When rhombohedral HfLi2O6W (R3) is calculated with PET-OMat-S (machine-learned potential), the cell volume per atom is 11.0 Å^3/atom.
When monoclinic SSeSn (C2) (C2-ordered) is calculated with PBEsol, the cell volume per atom is 29.1 Å^3/atom.
We ran LDA on monoclinic AgCu5Sn2 (Pm) (ε_[100] = +1.5%, uniaxial) and found that its cell volume per atom is 14.2 Å^3/atom.
When hexagonal NbS2Sn (P63/mmc) (6 GPa) is calculated with PET-OMAD-S (machine-learned potential), the cell volume per atom is 19.1 Å^3/atom. Experimentally, NbS2Sn (P63/mmc) at ambient pressure has a volume of 20.78 Å³/atom (diffraction).
When VW (Cmmm) (-4.5% biaxial strain in the (001) plane) is calculated with CHGNet 0.3.0 (machine-learned potential), the cell volume per atom is 14.4 Å^3/atom.
We ran PBE+D3(BJ) on Cs2NaAlCl6 (Fm-3m) (-3% biaxial strain in the (001) plane) and found that its cell volume per atom is 25.9 Å^3/atom.
We ran CHGNet 0.3.0 (machine-learned potential) on trigonal CsInMoO8W (P3m1) and found that its cell volume per atom is 22.0 Å^3/atom.
When ZrWSe4 (Pc) is calculated with r2SCAN, the cell volume per atom is 22.5 Å^3/atom.
When GeSnO3 (Pm-3m) is calculated with PBE, the cell volume per atom is 13.5 Å^3/atom.
When cubic CoPt (Pm-3m) is calculated with LDA, the cell volume per atom is 12.8 Å^3/atom. In experiments on CoPt (P4/mmm), the volume is 13.34 Å³/atom (diffraction).
We ran PBEsol on Zn2Pb2As3P (R3m) and found that its cell volume per atom is 25.4 Å^3/atom.
When orthorhombic N6Sc5Y (Pmmm) (biaxially strained by -1% in the (001) plane) is calculated with r2SCAN, the cell volume per atom is 11.8 Å^3/atom.
We ran PET-OMat-S (machine-learned potential) on NiAs-type MgSe (P63/mmc) and found that its cell volume per atom is 21.0 Å^3/atom.
When RuCoNi2Si8 (P2/m) (at 7.5 GPa) is calculated with PBE, the cell volume per atom is 13.1 Å^3/atom.
When HgCdS2 (P63mc) is calculated with PBEsol, the cell volume per atom is 25.2 Å^3/atom.
We ran rev-vdW-DF2 on hexagonal GeSb4Te7 (P-3m1) and found that its cell volume per atom is 31.6 Å^3/atom.